Calculated properties

Rb3BiF6 [P-31c]
functional: DFT-r2SCAN
V/N: 23 Å³/atom

Li2CoInO4 [P2/c]
functional: r2SCAN+U
crystallographic density Dx: 5.53 g/cm³
E_compound − E_competing phases: 55 meV per atom

rock-salt MgSe [Fm-3m]
functional: GW (G₀W₀@HSE06)
theoretical energy gap: 3.7 eV
experimental value: MgSe (zinc blende, F-43m): band gap 4.05 eV (300 K)

Na5Mn3F12 [P-1]
functional: r2SCAN+U
formation energy: -3.0 eV/atom

ScVNiAl [F-43m]
functional: DFT-PBE
V/N: 15 Å³/atom

Tl2SiF6 [Fm-3m]
functional: DFT-HSE06
theoretical energy gap: 6.0 eV

Li2TiO3 [Fddd]
functional: DFT-r2SCAN
V/N: 9 Å³/atom
experimental value: Li2TiO3 (C2/c): volume 8.86 Å³/atom (diffraction)

LiVRh2 [Fm-3m]
functional: DFT-r2SCAN
net magnetization: 0.0 Bohr magnetons per atom

LuHf2TaO8 [P2]
functional: DD-r2SCANH with spin-orbit coupling
theoretical energy gap: 6.8 eV

CdFe2S4 [Pc]
functional: DFT-r2SCAN
V/N: 23 Å³/atom

RbLi3BeO3 [Cmcm]
functional: DFT-r2SCAN
formation energy: -2.1 eV/atom

NiCoO2 [R-3m]
functional: DFT-HSE06
theoretical smallest valence-to-conduction band separation at the same k-point: 4.36 eV

RbAuBr4 [P2_1/c]
functional: HSE06+D3
net magnetization: 0.0 Bohr magnetons per atom

ordered Mg0.5Cd0.5 [P-6m2], without spin polarization
functional: DFT-r2SCAN
V/N: 21 Å³/atom
experimental value: Mg0.5Cd0.5 (Pmma): volume 21.31 Å³/atom (diffraction)

RbAgC2 [P4_2/mmc]
functional: DFT-r2SCAN
r2SCAN high-frequency relative permittivity: 3.21

Fr3SnBr5 [P63/mcm]
functional: DFT-HSE06
theoretical smallest valence-to-conduction band separation at the same k-point: 3.37 eV

CoMnIn2O6 [R3]
functional: r2SCAN+U
formation energy: -1.8 eV/atom

MoF3 [R32]
functional: r2SCAN+U
maximum magnetic moment on an individual atom: 1.74 μ_B
saturation magnetisation μ_0M_s: 0.00 T
energy advantage of parallel spin alignment over the best alternative arrangement: -30 meV per magnetic atom
experimental value: MoF3 (rhombohedral VF3 type, R-3c): ordered moment 3 μB (for Mo, approximate, neutron diffraction)

BaCoO2 [P3_121]
functional: DFT-HSE06
theoretical smallest valence-to-conduction band separation at the same k-point: 2.62 eV

LuRhPtSi [Cmcm]
functional: DFT-r2SCAN
crystallographic density Dx: 11.91 g/cm³
cohesive energy: 6.28 eV/atom
density of states at the Fermi level: 0.286 per eV per atom

inverse Heusler Fe2CoGe
functional: DFT-PBE
formation energy: -0.1 eV/atom

LiYSe2 [I41/amd]
functional: r2SCAN+D4
net magnetization: 0.0 Bohr magnetons per atom

Sr2FeCrAsO3 [P4/nmm]
functional: DFT-r2SCAN
formation energy: -2.1 eV/atom

Cs2PbCu4S4 [C2/m]
functional: DFT-r2SCAN
V/N: 23 Å³/atom

Nb3Co3Be2P [P-6]
functional: DFT-r2SCAN
theoretical energy gap: 0.0 eV

La2Mn2O5 [Ima2]
functional: r2SCAN+U
theoretical energy gap: 1.4 eV

Mg2SbH [R-3m]
functional: DFT-r2SCAN
crystallographic density Dx: 2.73 g/cm³
cohesive energy: 2.42 eV/atom

ordered Cs0.5Rb0.25K0.25O [C2]
functional: DFT-r2SCAN
V/N: 24 Å³/atom

BiAlO3 [Cm]
functional: optB86b-vdW
net magnetization: 0.0 Bohr magnetons per atom

elpasolite Rb2NaInF6
functional: DFT-HSE06
theoretical energy gap: 7.8 eV

LiAlGe [F-43m]
functional: DFT-r2SCAN
formation energy: -0.4 eV/atom

K4Co3F12 [P4/mmm]
functional: r2SCAN+U
formation energy: -2.6 eV/atom